Computed values

Q: What does r²SCAN give for FeSi-type PdAl (+2% biaxial strain in the (001) plane)?
A: The mass density is 7.522 g/cm3, the average nearest-neighbor distance is 2.555 Å, the minimum first-shell distance around Al is 2.555 Å, the longest Al bond length in the first coordination shell is 2.701 Å and the strain perpendicular to the (001) plane is -1.630 %.
Measurements on unstrained PdAl (rhombohedral, R-3) find a density of 7.75 g/cm³ (298 K, X-ray density, X-ray diffraction).

Task: estimate the r²SCAN result for tetragonal BaLaMnO4 (I4mm).
Answer: mass density 6.526 g/cm3, average nearest-neighbor distance 2.168 Å, a 3.905 Å, lattice constant c 13.19 Å and average distance from the Mn site to its 5 nearest neighbors 1.972 Å

Task: estimate the GGA-PBEsol result for tetragonal NaRhGa (P4/nmm).
Answer: mass density 5.322 g/cm3, average nearest-neighbor distance 2.633 Å, a 4.323 Å, lattice constant c 6.531 Å and average distance from the Na site to its 9 nearest neighbors 3.159 Å

Q: What does r²SCAN give for monoclinic Al2B2AsBi3 (C2)?
A: The mass density is 6.791 g/cm3, the average nearest-neighbor distance is 2.322 Å, the a is 12.51 Å, the cell parameter along the b axis is 5.852 Å, the lattice constant c is 5.801 Å and the lattice parameter β (conventional cell) is 116.4 °.

Q: What does r²SCAN give for hexagonal RbCd5 (P6/mmm)?
A: The mass density is 6.545 g/cm3, the average nearest-neighbor distance is 3.109 Å, the a is 6.301 Å, the lattice constant c is 4.778 Å and the Cd-site bond distance averaged over the first neighbor shell is 3.052 Å.

Q: What does rVV10 give for TiMo3S5Se3 (P3m1)?
A: The mass density is 5.151 g/cm3, the average nearest-neighbor distance is 2.492 Å, the a is 3.338 Å, the lattice constant c is 24.48 Å and the average distance from the Mo site to its 6 nearest neighbors is 2.504 Å.

Task: estimate the r²SCAN result for triclinic CdAlGaSe3Te (P1).
Answer: mass density 4.883 g/cm3, average nearest-neighbor distance 2.476 Å, a 5.891 Å, cell parameter along the b axis 5.980 Å, lattice constant c 6.849 Å and avg. distance from Ga to its 4 NNs 2.477 Å

Q: What does r²SCAN give for cubic ordered AlSb0.25As0.75 (Pm-3m)?
A: The mass density is 4.803 g/cm3, the average nearest-neighbor distance is 2.698 Å, the a is 5.396 Å, the avg. distance from As to its 6 NNs is 2.698 Å and the avg. distance from Sb to its 6 NNs is 2.698 Å.

Q: What does r²SCAN give for tetragonal Sc2ZrCu3 (P4/mmm)?
A: The mass density is 6.034 g/cm3, the average nearest-neighbor distance is 2.803 Å, the a is 3.215 Å, the lattice constant c is 9.900 Å and the Cu-site bond distance averaged over the first neighbor shell is 2.956 Å.

Task: estimate the r²SCAN result for orthorhombic KCd2InTe2Se2 (Fmm2).
Answer: mass density 4.836 g/cm3, average nearest-neighbor distance 2.724 Å, a 9.229 Å, cell parameter along the b axis 10.32 Å, lattice constant c 11.41 Å and avg. distance from Se to its 3 NNs 2.667 Å

Q: What does r2SCAN+D3(BJ) give for montroydite (HgO) (Pnma)?
A: The mass density is 11.08 g/cm3 and the a is 6.687 Å.
Experiment gives HgO (Pnma) a density of 11.14 g/cm³ (298 K) and a = 6.613, b = 5.521, c = 3.522 Å (diffraction, on the paper's own axes).

Q: What does r²SCAN give for HgPb2Cl4 (C2/m)?
A: The mass density is 4.938 g/cm3, the average nearest-neighbor distance is 2.902 Å, the a is 16.40 Å, the cell parameter along the b axis is 4.339 Å, the lattice constant c is 7.809 Å and the lattice parameter β (conventional cell) is 113.6 °.